Computed values

According to DFT (LDA), the (001) surface of α-cristobalite SiO2 [P41212] (7.1 Å film) has an ionization potential of 8.37 eV. Measurements on SiO2 (amorphous) find an ionisation energy of 9.4 eV.

According to hybrid DFT (HSE06), a two-dimensional crystal of zinc dibromide (ZnBr2) has a calculated band gap of 4.66 eV.

At the r²SCAN+rVV10 level, Bi at the Ge position (BiGe) in tetragonal FeNi2Ge [P4/mmm] (25% Bi doping) (remark: not the ground state) shows a density of states within about 0.4 eV of the Fermi level of 0.620 states/eV per atom, a spin polarisation near the Fermi level of -26.37 %, a net spin moment of the cell of 13.34 μB and a largest spin moment on one atom of 2.716 μB.

According to BLYP, the (11-20) face of rhombohedral ordered In0.5Ga0.5Te [R-3m] (slab thickness = 4.2 Å) has an ionization potential of 4.95 eV.

At the DFT (PBE) level, the (10-11) surface of GeSb2Se4 [R-3m] (3.5 Å film) shows a density of states within about 0.2 eV of the Fermi level of 0.359 states/eV per atom.

According to SevenNet-0 (machine-learned potential), the (10-10) face of hexagonal molybdenum monophosphide (MoP) [P6_3/mmc] (slab thickness = 5.5 Å) has a surface energy of 1.09 J/m².

According to DFT (LDA), a neutral Sn vacancy in GeSi2C2Sn [P3m1] (24-atom cell, from the pure elements) (remark: doubtful: it includes the strain energy of another functional's geometry) has a defect formation energy of 4.09 eV.

According to PET-OMat-S (machine-learned potential), a neutral Sn vacancy in Mg2TiSnO6 [R3] (40-atom cell, from the pure elements) has a defect formation energy of 9.12 eV.

At the PET-OMat-S (machine-learned potential) level, the (001) surface of GeSiO4 [P21] (21.1 Å film) shows a surface energy of 1.41 J/m².

At the DFT (PBE) level, a neutral interstitial Cu atom (Cu_i) in orthorhombic ordered Sn0.375Ge0.625 [Amm2] (Ge-rich environment, 32 atoms per supercell) shows a defect formation energy of 1.20 eV.

According to PBE+D3, hawleyite (cadmium(II) sulfide) has a volume of 25.4 Å³ per atom. When it is measured, the volume is 24.81 Å³/atom (diffraction).

According to DFT (PBEsol), the (11-20) face of NiAs-type chromium(II) telluride (slab thickness = 8.1 Å) has a net moment of 1.81 μB per atom.

At the HSE06@PBE level, monoclinic Bi4PO4Cl [C2/m] shows a calculated band gap of 0.98 eV.

According to DFT (PBE), a neutral As-on-Al antisite defect (AsAl) (next to 3 As and 1 P) in trigonal GaAl2PAs2 [P3m1] (24-atom host supercell, chemical potentials taken from the elemental phases) has a defect formation energy of 2.29 eV.

According to DFT (PBEsol), N at the O position (NO) in tetragonal CeRuPO [P4/nmm] (25% N doping) has a lattice constant a of 3.976 Å, a lattice constant c of 7.859 Å, a mean distance from the doped site to its 4 nearest neighbours of 2.277 Å and a change in volume per atom of 0.202 %.

According to SevenNet-l3i5 (machine-learned potential), the (100) face of orthorhombic MnCoB2 [Pmn2_1] (slab thickness = 6.0 Å) has a surface energy of 2.72 J/m².

At the DFT (PBEsol) level, vacancy-ordered double perovskite cesium hexabromoplatinate(IV) shows a volume of 33.3 Å³ per atom.

According to rev-vdW-DF2, Fe2SSe [P4mm] has an energy of formation of -0.46 eV per atom.

At the DFT (r2SCAN) level, the (11-20) face of α-germanium monotelluride [R3m] (slab thickness = 12.7 Å) (remark: doubtful: it includes the strain energy of another functional's geometry) shows a surface energy of 0.27 J/m².

According to DFT (r2SCAN), TaAl3 [Cmmm] has a lattice constant a of 5.451 Å, a lattice constant b of 8.330 Å and a lattice constant c of 2.846 Å.

According to DFT (PBE), the (110) face of tetragonal MnFeNi2 [P4mm] (slab thickness = 5.2 Å) has a density of states within about 0.2 eV of the Fermi level of 1.118 states/eV per atom and a spin polarisation near the Fermi level of -55.17 %.

According to PET-MAD-S 1.6+D3(BJ) (machine-learned potential), W2MoSiGe5 [C2] has a bulk modulus of 183 GPa.

According to MACE-MPA-0+D3(BJ) (machine-learned potential), triclinic Ge2PbSiN4O2 [P1] (remark: doubtful: the cell and its end members may not have kept one structure) has an energy of mixing from GeSiN2O and GePbN2O in the Cm structure of -3.892 meV/atom.

According to DFT (PBEsol), the (0001) surface of Co2Ni [P-3m1] (18.0 Å film) has a mean distance to the nearest neighbour of 2.424 Å, a distance between the film's outermost nuclei of 15.99 Å and a shortest distance between two atoms of 2.417 Å.